Crystal, Space group, Theory, Remark, Result, experiment
SiO2, C2, DFT (LDA), -, theoretical minimum direct band gap 6.589 eV, "SiO2 (P42/mnm): optical gap = 8.75 eV (single crystal, 290 K, optical absorption threshold)"
Be2 Se1 Te3 Zn2, Pm, DFT-r2SCAN, -, average electronic part of the relative permittivity 6.999; n_∞ (orientational average) 2.646, -
Sr2AgAl, Fm-3m, MACE-MPA-0 (machine-learned potential), -, V/N 31.8 A^3/atom, -
Al6NP5, P3m1, DFT-PBEsol, without LO-TO splitting, maximum zone-center phonon frequency (no LO-TO splitting) 688 1/cm, -
yttrium cobalt telluride (Y2Co2Te), P-6m2, MACE-MPA-0 (machine-learned potential), -, B_0 76 GPa, -
barium strontium hafnium oxide (BaSrHf2O6), R3, DFT-r2SCAN, doubtful, harmonic mean of the directional hole effective masses 2.533 m_0, -
Cd4SSe2Te, P-4m2, r2SCAN+D4, -, ΔE_f -0.71 eV/atom, -
MgZnS2, R3m, DFT-r2SCAN, -, density 3.026 g/cm³; average nearest-neighbor distance ⟨d_NN⟩ 2.363 Å; a-axis length 3.904 Å; length of lattice vector c 19.18 Å; average Zn-site bond length (4 nearest neighbors) 2.365 Å, -
Cu3NCl2I, Pm, MACE-MPA-0 (machine-learned potential), -, lowest optical-branch frequency at the BZ center (negative for an imaginary mode) 42.66 1/cm, -
Ga2BiSbS4, P2, DFT (LDA), -, density of states N(E) averaged over approximately E_F ± 0.4 eV 0.126 states/eV per atom; Γ-point frequency of the computational cell's topmost phonon branch 356.1 1/cm, -
Cd2 Hg1 S2 Se2 Zn1, Pmm2, Stillinger-Weber (force field), -, G_H 31.85 GPa; Young's modulus E in the Hill approximation 81.87 GPa; Γ-point frequency of the computational cell's topmost phonon branch 421.4 1/cm; excess enthalpy over a mechanical mixture of Pmm2 Cd2HgZnSe4 and Pmm2 Cd2HgZnS4 6.398 meV atom⁻¹; Hill-averaged Poisson ratio 0.285; longitudinal acoustic velocity (polycrystalline average) 4.233 km s⁻¹, -
potassium vanadium chloride (KVCl6), R-3, DFT (LDA), -, theoretical minimum direct band gap 0.808 eV, -